First-principles data

## MoP (space group P-6m2)
r2SCAN results
remark: without LO-TO splitting
highest-frequency Γ mode without LO–TO splitting: 409 cm-1
experiment: highest zone-centre phonon = 409 cm⁻¹ (single crystal, Raman at room temperature)